crystal & space group & case & theory & volume per atom [Å³ per atom] & observed \\
\hline
Ti2In & P-3m1, #164 & - & r²SCAN & 19 & - \\
Nd3GaO6 & Cmc21, #36 & - & HSE & 15 & volume 14.77 Å³/atom (diffraction) \\
half-Heusler TiRhSb & - & - & r2SCAN+rVV10 & 19 & - \\
Ba5CdPb3 & P63/mcm, #193 & - & r²SCAN & 41 & - \\
ReNClF5 & P21/m, #11 & - & r2SCAN+rVV10 & 15 & - \\
NaNi2AlO6 & Cm, #8 & non-spin-polarized & r2SCAN+rVV10 & 10 & - \\
NaPt2Ga & P63/mmc, #194 & non-spin-polarized & r²SCAN & 17 & - \\
CsRh2P2 & I4/mmm & - & r²SCAN & 22 & - \\
FeOCl-type zirconium nitride iodide & - & - & r2SCAN+rVV10 & 24 & - \\
KBiPt2O6 & Cm, #8 & - & r2SCAN+rVV10 & 17 & - \\
Ni3Sb4O6F6 & I-43m & - & r²SCAN & 14 & volume 13.87 Å³/atom (293 K, diffraction) \\
LaAuO2(SeO4) & P2/c, #13 & - & r2SCAN+rVV10 & 16 & - \\
dicesium molybdate & Fddd, #70 & - & HSE & 25 & Cs2MoO4 (Pnma): volume 23.15 Å³/atom (diffraction) \\
Cs3La2Cl9 & P-3m1, #164 & - & r2SCAN+rVV10 & 35 & - \\
K2NaRhF6 & Fm-3m, #225 & - & r²SCAN & 14 & volume 14.62 Å³/atom (diffraction) \\
Ti2Pt & I4/mcm & - & r²SCAN & 17 & - \\
HfZrI4 & Pmn21 & - & r2SCAN+rVV10 & 32 & - \\
CoMnGaO4 & Imma, #74 & - & r2SCAN+U+rVV10 & 11 & - \\
CsLuSiS4 & P21 & - & HSEsol & 26 & - \\
LaPt5 & P6/mmm, #191 & - & r²SCAN & 19 & volume 18.42 Å³/atom (diffraction) \\
AgTiCl6 & P-1, #2 & - & r2SCAN+U+rVV10 & 24 & - \\
Ra5Te4Se & I4/m, #87 & - & r2SCAN+rVV10 & 45 & - \\
Rb23Pb8Sc15O30 & P-1, #2 & - & r2SCAN+rVV10 & 23 & - \\
La2Ti2O5Te2 & I4/mmm, #139 & - & r²SCAN & 19 & - \\
gallium triiodide & I-42m, #121 & - & r2SCAN+D4 & 44 & GaI3 (P21/c): volume 41.08 Å³/atom (diffraction) \\
WOsB4 & Pmma & - & r²SCAN & 9 & - \\
NaPbBiTe3 & Cm & - & r²SCAN & 34 & - \\
BaYCuFeO5 & P4/nmm, #129 & - & r²SCAN & 13 & - \\
Pb2PdGe2O7 & C2/c, #15 & - & r²SCAN & 16 & - \\
TaW5B2H & Cm, #8 & non-spin-polarized & r²SCAN & 12 & - \\
Bi2O3 & P63mc & - & GGA-PBE & 16 & Bi2O3 (P-421c): volume 16.91 Å³/atom (diffraction) \\
Tl4SiS4 & Cc, #9 & - & r2SCAN+rVV10 & 27 & - \\